DFT results

LaO2 (No. 225); GGA-PBEsol (remark: doubtful: a missing or small moment may come from starting with too little spin, or none); formation energy -2.72 eV/atom
AlKTe2 (No. 84), ε_biax = +3% in the (001) plane; HSE; volume 52.5 Å³/atom
LiNbO3-type MgTiO3 (R3c), -2% biaxial strain in the (0001) plane; GGA-PBEsol; hole mass (harmonic mean over directions) 1.766 m_e; energy relative to the unstrained cell 9.812 meV/atom; mean in-plane stress, positive in tension -7.899 GPa
As2SnSr2 (No. 71); GGA-PBEsol; volume 26.9 Å³/atom
2H delafossite AlCuO2, ε_biax = +1% in the (10-10) plane; HSEsol; calculated smallest direct gap 3.903 eV
Co2Fe5Pt (No. 160), ε_biax = +4.5% in the (0001) plane; MVS; density of states within about 0.2 eV of the Fermi level 0.688 states/eV per atom; spin polarisation near the Fermi level -61.57 %; largest spin moment on one atom 3.069 μB
WV4 (I4/m), -1% biaxial strain in the (001) plane; GGA-PBEsol; volume 13.4 Å³/atom
C3H6N8O6 (P-1), at 2 GPa; r2SCAN+D3(BJ) (remark: doubtful); mean electron effective mass 5.84 m_e
CrCoPt2 (P4/mmm), +4.5% biaxial strain in the (001) plane, other dimensions held; HSE (remark: doubtful: the cells may be in different spin or electronic states, so their differences needn't come from the stated change); density of states within about 0.2 eV of the Fermi level 0.683 states/eV per atom; spin polarisation near the Fermi level 7.14 %; largest spin moment on one atom 3.676 μB; energy relative to the unstrained cell 127.2 meV/atom; mean in-plane stress, positive in tension 13.34 GPa
CuPdZr2 (No. 123), uniaxial strain ε = -1% along [110]; LDA; density of states within about 0.2 eV of the Fermi level 1.124 states/eV per atom; mean Fermi velocity 3.099 10⁵ m/s
Y2CoCrO6 (R-3); SevenNet-l3i5 (machine-learned potential) (remark: without LO-TO splitting); highest zone-center phonon frequency 559 cm-1
Ba6IrO (No. 162); HSE; bulk modulus 13 GPa
Co4CuNiPt4 (No. 8), under 6 GPa; r²SCAN; calculated band gap 0.00 eV
C3GeSn10 (No. 160); SOGGA; density of states within about 0.4 eV of the Fermi level 0.371 states/eV per atom
Kr (No. 194), under 1 GPa; HSE06+D3; volume 42.6 Å³/atom
Ag3As2Ce (No. 164), constrained to the CeAg3Sb2 lattice; HSE (remark: doubtful); calculated band gap 0.31 eV
Ni5S5O3 (Cm); GGA-PBEsol; formation energy -0.46 eV/atom
PtS8Ti3 (No. 166), ε_biax = +3% in the (0001) plane; r2SCAN+D3(BJ); volume 20.3 Å³/atom
Gd3OZn (No. 166), constrained to the MgGd3O lattice; GGA-PBEsol; shear modulus (Hill average) 39.52 GPa; Young's modulus (Hill average) 97.17 GPa; elastic constant C11 110.2 GPa; elastic constant C12 33.33 GPa; elastic constant C13 35.85 GPa; elastic constant C33 107.8 GPa
C2H2Cl4 (No. 14); MACE-MPA-0+D3(BJ) (machine-learned potential); volume 17.8 Å³/atom; vs observed: volume = 18.25 Å³/atom (150 K, diffraction)
LaPS (No. 62), uniaxial ε_[100] = +3%, ε_⊥ = 0; GGA-PBEsol; energy relative to the unstrained cell 8.652 meV/atom; uniaxial stress, positive in tension 4.037 GPa
Al4Ni7Sn (No. 164); HSEsol; density of states within about 0.4 eV of the Fermi level 0.323 states/eV per atom
LaO3Y (No. 148); AM05; volume 15.9 Å³/atom
In2Mg2NiPdZr2 (No. 115); LDA; density of states within about 0.2 eV of the Fermi level 0.430 states/eV per atom
Cu5Ni4 (I4/mmm); GGA-PBEsol; volume 10.9 Å³/atom
AgCu3 (No. 221), constrained to the Pt3Ag lattice; OFR2; density of states within about 0.2 eV of the Fermi level 0.371 states/eV per atom; mean Fermi velocity 8.939 10⁵ m/s
Ba2Nb5O9 (No. 123), ε_biax = +0.75% in the (100) plane; r²SCAN; lattice constant c 12.34 Å; density 6.779 g/cm³; mean distance to the nearest neighbour 2.167 Å; shortest distance from O to its first shell of neighbours 1.976 Å; longest distance from O to its first shell of neighbours 2.187 Å; strain normal to the (100) plane -0.354 %; vs observed: unstrained Ba2Nb5O9 (P4/mmm): a = 4.172, c = 12.24 Å (X-ray diffraction)
Ba2Lu2O5 (No. 46), ε_biax = -0.75% in the (100) plane; r²SCAN; lattice constant a 16.70 Å; lattice constant b 6.276 Å; lattice constant c 6.094 Å; density 7.326 g/cm³; mean distance to the nearest neighbour 2.252 Å; shortest distance from Ba to its first shell of neighbours 2.662 Å
AuCuNi2S8 (No. 12); rev-vdW-DF2; density of states within about 0.4 eV of the Fermi level 0.457 states/eV per atom
C6VZr5 (No. 12); LAK; volume 12.6 Å³/atom
GaSr4Zn3 (No. 25); GGA-PBEsol; formation energy -0.22 eV/atom
α-B2O3; r²SCAN; mean electron effective mass 1.60 m_e